DFT results

At the BLYP level, Pb_Ag (next to 4 Ag, 5 Co and 3 Cu) in Co2Ag2Cu3 [Cm, #8] (1 in 10) (remark: doubtful: it includes the strain energy of another functional's geometry) shows a substitution energy of 0.89 eV.

According to SCAN+rVV10, RhAsP [P21/c, #14] (remark: doubtful: it includes the strain energy of another functional's geometry) has a formation energy of -0.70 eV per atom.

According to PET-MAD-S 1.6+D3(BJ) (machine-learned potential), ordered In0.625Ga0.375Te0.25Se0.5S0.25 [Pm, #6] has a shear modulus (Hill average) of 15.32 GPa, a Young's modulus (Hill average) of 39.16 GPa, a highest zone-centre vibration of the computed cell of 295.4 cm⁻¹, an energy of mixing from Ga4TeSe2S and In4TeSe2S in the P2/m structure of 11.99 meV/atom and a Poisson's ratio (Hill average) of 0.278.

According to HSE06+D3(BJ), TiSe3 [P21/m] has a computed band gap of 0.54 eV.

According to r2SCAN+D3(BJ), the RuP3(001) surface [P-1, #2] (18.1 Å film) has a work function of 5.23 eV.

At the PBEsol+D3 level, the (11-20) surface of MgHgBeS3 [P3m1] (7.7 Å film) shows an ionization potential of 5.85 eV.

According to r2SCAN meta-GGA, TcPdO4 [P21/c, #14] has a mean distance from Pd to its 6 nearest neighbours of 2.068 Å.

According to HSE06 hybrid DFT, the (100) surface plane of YTaO4 (yttrium tantalate) [I41md, #109] (10.4 Å film) has a computed smallest direct gap of 4.461 eV. As measured, bulk YTaO4 (C2/c) has a band gap of 5.0 eV (transmittance).

At the rMS-RPBEl level, Ta5Mo3 [P4/mmm, #123] shows a density of states within about 0.4 eV of the Fermi level of 0.912 states/eV per atom.

At the vdW-DF2 level, Cd_Al (site 3 of 6) in ordered AlAs0.75Sb0.25 [Cm, #8] (1 in 24) (remark: doubtful: it includes the strain energy of another functional's geometry) shows a substitution energy of 1.34 eV.

At the r2SCAN meta-GGA level, a neutral N vacancy (site 2 of 2) in Sc4InN3 [P63/mmc] (48-atom cell) shows a density of states within about 0.4 eV of the Fermi level of 0.295 states/eV per atom.

According to DFT (PBEsol), the half-Heusler ZrNiBi(110) surface (11.0 Å film) has a density of states within about 0.2 eV of the Fermi level of 0.535 states/eV per atom.

According to HSE06 hybrid DFT, the (001) surface of FeAs4 [C2/m] (4.6 Å film) has a density of states within about 0.2 eV of the Fermi level of 0.183 states/eV per atom, a spin polarisation near the Fermi level of 62.02 % and a largest spin moment on one atom of 2.277 μB.

According to r2SCAN meta-GGA, V_Sb^{0} (site 1 of 4) in ordered GeSb2S0.5Te3.5 [Pm, #6] (28-atom cell, from the pure elements) (remark: doubtful: it includes the strain energy of another functional's geometry) has a formation energy of 0.88 eV.

At the HSE06+D3 level, ordered Hf0.5Zr0.5S2 [P2/m, #10] shows an energy of mixing from HfS2 and ZrS2 in the R-3m structure of 1.102 meV/atom.

At the r2SCAN meta-GGA level, the (110) surface of LaScGa2 [Fm-3m] (7.5 Å film) shows a work function of 3.70 eV.